First-principles data

AlCu₃ (Pmmn); PBE; cell volume per atom 12.5 A^3/atom
GaIn₂P₃ (I4̄m2); SevenNet-0 (machine-learned potential); cell volume per atom 24.4 A^3/atom
In₅AlN₆ (P31m); PBE; cell volume per atom 15.0 A^3/atom
InGa2N3 (Cm); PBEsol; cell volume per atom 12.7 A^3/atom
Pd₃P₂S₈ (P3̄m1); LDA; cell volume per atom 21.1 A^3/atom [lab value: volume 22.54 Å³/atom (diffraction)]
NiCoMo₆B₆ (C2/m); r2SCAN; cell volume per atom 10.2 A^3/atom
InLuGa₂O₆ (R3); SevenNet-l3i5 (machine-learned potential); cell volume per atom 12.1 A^3/atom
elpasolite CrKRb₂F₆; PBEsol+U; cell volume per atom 17.2 A^3/atom [lab value: volume 17.14 Å³/atom (diffraction)]